Calculated properties

crystal  symmetry  system  method  remark  result  observed
tetragonal Ta₄FeRh(101)  P4/mcc  7.8 Å slab  PBEsol  -  surface energy 2.86 J/m^2  -
γ-Sr₂GeSe₄  -  Cl_Se defect (3-fold site), 1-in-16 replacement  PBEsol  -  M_tot per cell 1 Bohr magnetons; largest local magnetic moment (spin contribution) 0.216 Bohr magnetons  -
tetragonal In₃PAs₂(100)  I-4m2  4.3 Å slab  HSE06  -  calculated VBM–CBM gap 2.25 eV  bulk In3PAs2 (alloy, F-43m): band gap 0.7 eV (0 K, transmission edge and photoluminescence)
LuPd3Au  Cm  -  r2SCAN  -  formation energy from the elements -0.70 eV atom⁻¹  -
trigonal GeTe  P3m1  2D slab, 1 ML  optB86b-vdW  doubtful  IP 5.47 eV  -
SrSeO4  Cmcm  (100) surface, 11.2 Å film  HSEsol  -  calculated VBM–CBM gap 5.97 eV  -
monoclinic Pb₂Sn₄S₃Se₃(110)  P2/m  10.8 Å slab  r2SCAN  -  electron affinity 4.18 eV  -
monoclinic Ga₂Al₃N₅  C2/m  neutral V_Al defect (site 2 of 2), 40-atom cell, μ_i = μ_i(pure element)  LDA  doubtful: it includes the strain energy of another functional's geometry  defect formation enthalpy ΔH_f 7.34 eV  -
Ti4SiC2As  P-6m2  neutral Ti vacancy (site 1 of 2), 32-atom cell, from the pure elements  r2SCAN  -  defect formation enthalpy ΔH_f 4.68 eV  -
chalcopyrite CdSiSb₂  -  -  HSE06  -  density 5.278 g/cm^3; average nearest-neighbor distance 2.647 Å; lattice parameter along the a axis 6.336 Å; lattice parameter c 12.04 Å; average distance from Sb to its 4 nearest neighbors 2.703 Å  -
Y9CuPd23Au3  Cm  -  HSE06  -  density of states within about 0.4 eV of the Fermi energy 0.297 states/eV per atom  -
cubic PbSO  P2₁3  -  PBEsol  -  formation energy from the elements -0.36 eV atom⁻¹  -
monoclinic Ag₃Cu₂Al₅  Cm  Ga_Al defect (next to 1 Ag, 6 Al and 5 Cu), 1-in-15 replacement  MACE-MPA-0 (machine-learned potential)  -  substitution energy 0.13 eV  -
Sr3Nb4O12  Im-3  neutral Nb vacancy, 38-atom cell  optB88-vdW  -  density of states within about 0.4 eV of the Fermi energy 0.281 states/eV per atom  -
tetragonal Pd₇GaAs₂Te₂  I4/mmm  Se_Te defect, 1-in-4 replacement  PET-OMat-S (machine-learned potential)  -  substitution energy 0.28 eV  -
hexagonal HfCu₂  P6/mmm  -  r²SCAN+rVV10  -  formation energy from the elements -0.14 eV atom⁻¹  -
hexagonal YCuSi  P6₃/mmc  Zn_Si defect, 1-in-8 replacement  r2SCAN  -  lattice parameter along the a axis 4.119 Å; lattice parameter c 7.626 Å; average distance from the dopant site to its 3 nearest neighbors 2.435 Å; relative change in volume per atom 0.309 %  -
orthorhombic ZrSe₂  Pca2₁  Cl_Se defect (4-fold site), 1-in-16 replacement  r2SCAN  -  calculated width of the largest electronic gap close to E_F 0.849 eV; calculated HOMO-LUMO gap 0.000 eV  undoped ZrSe2 (P-3m1): band gap 1.12 eV (single crystal, optical absorption)
ScAg2Al3  P6/mmm  -  PBEsol  -  volume per atom 17.6 Å³/atom  -
SrMg5Te5Se  Cm  -  HSE06  -  volume per atom 26.9 Å³/atom  -
tetragonal Mn₂FeGe  P4/mmm  Cd_Mn defect, 1-in-16 replacement  r2SCAN  doubtful: it relaxed to a cell whose proportions differ from the given one's by over 8%  density of states within about 0.4 eV of the Fermi energy 0.603 states/eV per atom; spin polarisation in the vicinity of the Fermi level -16.74 %; M_tot per cell 62.87 Bohr magnetons; largest local magnetic moment (spin contribution) 3.262 Bohr magnetons  -
chalcopyrite CuAlSe₂  -  Pd_Al defect, 1-in-10 replacement  r2SCAN  doubtful: the moment doesn't fit the electron count, so bands are partly filled on this k-mesh  M_tot per cell 1.252 Bohr magnetons; largest local magnetic moment (spin contribution) 0.444 Bohr magnetons  -
TiAuZnGa  Pmmm  Mg substituting for Zn, 1 in 8  r2SCAN  -  density of states within about 0.4 eV of the Fermi energy 0.562 states/eV per atom  -
Nb5VW4  P4/mmm  (101) surface, 9.4 Å film  r²SCAN+SOC  -  density of states within about 0.2 eV of the Fermi energy 0.902 states/eV per atom  -